Calculated properties

According to r2SCAN, ZnIn2Te4 in I-4 has a volume of 34.4 Å³ per atom.
Experiment gives O3Sm2 (B-form, C2/m) an optical gap of 5.04 eV (film, 298 K, UV absorption edge). At the vdW-DF2 level, O3Sm2 in C2/m, #12 (remark: 4f levels left out) shows a computed least direct gap of 3.85 eV.
When IrAs3 (Im-3) is measured, the bulk modulus is 150 GPa (skutterudite). At the r2SCAN+rVV10 level, IrAs3 in Im-3 shows a bulk modulus of 148 GPa.
Measurements on Mn3O8Ta2 (I41/a) find a volume of 11.81 Å³/atom (100 K, diffraction). According to PBEsol, Mn3O8Ta2 in I4_1/a, #88 has a volume of 11.7 Å³ per atom.
Measurements on O2Zr (P21/c) find a volume of 11.88 Å³/atom (diffraction). At the PBE0 level, baddeleyite (O2Zr) shows a volume of 11.7 Å³ per atom.
As measured, PbS (Fm-3m) has a formation enthalpy of -100.4 kJ/mol (298 K). At the PBE level, galena (PbS) in Fm-3m, #225 shows a formation energy of -0.55 eV per atom.
In experiments on O2Th (Fm-3m), the C44 is 79.7 GPa (fluorite, single crystal, 300 K, ultrasonic pulse-echo). According to optB86b-vdW, cubic O2Th has an elastic constant C33 of 360 GPa, an elastic constant C44 of 75.7 GPa and an elastic constant C66 of 75.7 GPa.
As measured, KNiF3 (Pm-3m) has an ordered moment of 2.2 μB (perovskite, for Ni). At the revPBE level, perovskite KNiF3 in Pm-3m shows a spin moment of Ni of 1.59 μB.
Measurements on Ba2CoWO6 (Fm-3m) find a = 8.108 Å (diffraction). According to PBE0, Ba2CoWO6 in Fm-3m has a lattice constant a of 8.106 Å.
In experiments on B2Cr (P6/mmm), the C33 is 343.3 GPa (single crystal, 300 K, rectangular parallelepiped resonance), the C44 is 143.1 GPa (single crystal, 300 K, rectangular parallelepiped resonance) and the C66 is 233.2 GPa (single crystal, 300 K, rectangular parallelepiped resonance). At the PBEsol level, AlB2-type B2Cr shows an elastic constant C33 of 412 GPa, an elastic constant C44 of 170 GPa and an elastic constant C66 of 240 GPa.
Measurements on Sr (Fm-3m) find a volume of 56.32 Å³/atom (diffraction). At the PBE+D3 level, face-centered cubic Sr shows a volume of 52.1 Å³ per atom.
According to r2SCAN0, B4Re in P6_3/mmc, #194 has a volume of 7.9 Å³ per atom.